DFT results

KCdGeAs2 (P-1) was studied in DFT (r2SCAN), where its density ρ equals 4.64 g/cm^3, its E_hull (compound itself excluded from the hull) equals -20 meV per atom and its E_coh per atom equals 2.71 eV per atom.
Within DFT (r2SCAN), Ba8 Hf1 O24 Ti7 (I4/mmm) is found to have a ΔH_f of -3.43 eV per atom.
Bi2 Mg1 O6 Sn1 (P2_1/c) was studied in hybrid DFT (HSE06), where its theoretical direct band gap equals 4.18 eV and its theoretical band-gap energy (incl. SOC) equals 3.48 eV.
TiAs2 (titanium diarsenide) (Pnnm) was studied in DFT (r2SCAN), where its bulk modulus B_0 equals 113 GPa.
Interstitial N in La6ZnSi2 (Immm) was studied in DFT (r2SCAN), where its binding energy for single-N insertion equals 3.17 eV, its change in cell volume induced by one extra nitrogen atom equals 2.3 Å^3 and its ΔM_tot of the cell on adding one N atom equals 0.14 μB.
Ag1 Cd1 Cu1 Si1 Te4 (I-4) was studied in a search for surface states (r2SCAN+rVV10) (remark: may differ on a face or cut of like energy), where its theoretical energy depth to which empty surface states extend into the bandgap equals 0.14 eV, its theoretical band gap narrowing due to occupied surface states equals 0.00 eV and its theoretical combined extension of occupied and unoccupied surface states into the gap equals 0.14 eV.
Within r2SCANh, As8 Ge16 P24 Sr1 Zn15 (P1) (no spin) is found to have a density ρ of 4.45 g/cm^3.
Within DFT (PBEsol), C2 Ga1 Zr4 (Cmcm) is found to have a magnetization M of 0.00 μB per atom.
Within r2SCAN+rVV10, La3Pt4Zn4 (Immm) is found to have a Wulff shape elongation of 1.03, a flatness of the equilibrium crystal shape of 1.108, a Wulff area ratio A_{hkl}/A_total for the dominant form of 28 %, a Wulff-averaged surface energy of 1.29 J m-2, a 5 nm particle formation energy of -0.736 eV per atom and an equilibrium crystal shape (ECS) sphericity Ψ of 0.96.
Pd5 Pt3 (R-3m) was studied in DFT (r2SCAN), where its mean atomic volume equals 15.1 Å3/atom.
Within hybrid DFT (HSE06), CdS2O6F2 (P-3) is found to have a theoretical electronic band gap of 6.57 eV.
The (100) surface of orthorhombic lanthanum lutetium oxide was studied in HSE06, as a correction to r2SCAN, where its HSE06 electron affinity equals 0.11 eV and its IP_HSE06 equals 6.48 eV.
Within derived from the study of a defect (r2SCAN, against HSE06's band edges), and from the study of self-trapping (r2SCAN, with the carrier's self-interaction removed), interstitial H in In2Si2O7 (C2/m) is found to have a hole-to-proton replacement energy of -1.26 eV.
Within r2SCAN+rVV10, Re3 Ta5 (P4/mmm) is found to have a ΔH_f of -0.44 eV per atom.
The (10-12) surface of Hf5 Ir3 (P6_122) was studied in DFT (r2SCAN), where its γ_surf equals 2.17 J m-2.
Cu1 In1 Se4 Zn2 (I-42m) was studied in DFT (r2SCAN), where its r2SCAN high-frequency relative permittivity equals 7.78.
Rh3 Sr2 Zn1 (R-3m) was studied in DFT (r2SCAN), where its ΔH_f equals -0.36 eV per atom.
As1 Mg1 P1 Sn1 (I2_12_12_1) was studied in DFT (r2SCAN), where its G-modulus equals 27 GPa and its modulus of elasticity in tension equals 71 GPa.
Within hybrid DFT (HSE06), Bi3 Sb1 Te6 (R3m) is found to have a theoretical electronic band gap of 0.99 eV.
Within vdW-DF3-opt2, As4 Ge1 Te7 (P-3m1) is found to have a magnetization M of 0.00 μB per atom.
Au1 In16 Ti47 (Cm) was studied in DFT (r2SCAN), where its ΔH_f equals -0.20 eV per atom.
Within r2SCANh, Zn2HfO4 (C2/m) is found to have a theoretical direct band gap of 4.25 eV, a density ρ of 6.99 g/cm^3 and an E_hull (compound itself excluded from the hull) of 67 meV per atom.
Within hybrid DFT (HSE06), a neutral missing O atom (V_O) in Ag2 O6 Te1 Ti1 (R3) (O-rich) is found to have a ΔE_f of 2.06 eV.
Within the study of doping limits (r2SCAN, against HSE06's band edges), As1 In1 Se1 Zn1 (Pmn2_1) is found to have an n-type doping limit below the conduction band minimum of -0.26 eV and a doping limit (lesser of n-type and p-type) of -0.26 eV.
Ca3 Ga1 N3 (P6_3/m) was studied in r2SCAN+rVV10, where its bulk modulus B_0 equals 90 GPa.
Nb (Pm-3n) (no spin) was studied in DFT (r2SCAN), where its mean atomic volume equals 18.5 Å3/atom. Experiment gives Nb (Im-3m) a volume of 18.56 Å³/atom (diffraction).
The (0001) surface of Cd1 Sb4 Te7 (P-3m1) was studied in r2SCAN+rVV10, where its γ_surf equals 0.17 J m-2.
CaF2 (Pnma) was studied in DFT (r2SCAN), where its density ρ equals 3.52 g/cm^3, its E_hull (compound itself excluded from the hull) equals 35 meV per atom and its E_coh per atom equals 5.49 eV per atom. Experiment gives CaF2 (Fm-3m) a cohesive energy of 372.6 kcal/mol. Experiment gives CaF2 (cubic, Fm-3m) a density of 3.18 g/cm³ (293 K).
Al4 Ge2 Ni1 Y2 (I4/mmm) was studied in DFT (r2SCAN), where its magnetization M equals 0.00 μB per atom.
ScNbNi6 (Pmm2) was studied in DFT (r2SCAN), where its mean atomic volume equals 12.3 Å3/atom.
Al1 Ge1 Se1 (R-3m) was studied in DFT (r2SCAN), where its G-modulus equals 18 GPa and its modulus of elasticity in tension equals 44 GPa.
half-Heusler TiPtSn (F-43m) was studied in DFT (r2SCAN), where its mean atomic volume equals 19.8 Å3/atom. As measured, it has a volume of 19.48 Å³/atom (diffraction).